r2SCAN+rVV10 run on monoclinic Sr2CaUAs4 (P2/m) finished: volume per atom = 27.6 Å3/atom
r²SCAN run on orthorhombic Ca2InGaS5 (Cmc21) finished: volume per atom = 21.6 Å3/atom
r²SCAN run on orthorhombic Hf2AuAl3 (Fmmm) finished: volume per atom = 17.7 Å3/atom
r2SCAN+rVV10 run on trigonal BiSbTe2 (P3m1) finished: volume per atom = 34.4 Å3/atom
r²SCAN run on RhBi (Pnma) finished: volume per atom = 20.5 Å3/atom [measured: RhBi (P63/mmc): volume 20.55 Å³/atom (diffraction)]
r²SCAN run on tetragonal ordered CaIn0.8Al0.2 (P4/mmm) finished: volume per atom = 27.8 Å3/atom
r²SCAN run on Nb10Ge7 (P-31m) finished: volume per atom = 16.7 Å3/atom
r2SCAN+rVV10 run on trigonal Ba2Rh (P-3m1) finished: volume per atom = 41.5 Å3/atom
r²SCAN run on tetragonal Zr2Pd9Au (P4/mmm) finished: volume per atom = 15.9 Å3/atom
r²SCAN run on Co2Se3 (R-3c) finished: volume per atom = 16.5 Å3/atom
r²SCAN run on tetragonal YNi2As2 (P4/nmm) finished: volume per atom = 15.9 Å3/atom
r²SCAN run on Ag4Ga3Al (C2/m) finished: volume per atom = 16.9 Å3/atom
r²SCAN run on URuH6 (R-3m) finished: volume per atom = 8.1 Å3/atom
r²SCAN run on hexagonal ScNi6Ge4 (P-6m2) finished: volume per atom = 13.0 Å3/atom
r2SCAN+U+rVV10 run on monoclinic Cs2CrCl4F2 (C2/m) finished: volume per atom = 25.3 Å3/atom
r²SCAN run on EuNH (Pnma) finished: volume per atom = 12.8 Å3/atom
r²SCAN run on tetragonal Hf2MoIn (P4/mmm) finished: volume per atom = 20.0 Å3/atom
r²SCAN run on cubic ScPdAgGa (F-43m) finished: volume per atom = 16.7 Å3/atom
r²SCAN run on Ca2IrB10 (Pbam) finished: volume per atom = 10.5 Å3/atom
r2SCAN+rVV10 run on Rb2NbBr2Cl4 (I4/mmm) finished: volume per atom = 29.1 Å3/atom
r²SCAN run on hexagonal Ti3Rh2Ga3 (P-62m) finished: volume per atom = 15.5 Å3/atom
r²SCAN run on CoTi3Te6 (R-3) finished: volume per atom = 24.8 Å3/atom
r2SCAN+rVV10 run on orthorhombic Cs2CaHgSb2 (Ibam) finished: volume per atom = 39.0 Å3/atom
r2SCAN+rVV10 run on SrPb2USe6 (R3) finished: volume per atom = 31.4 Å3/atom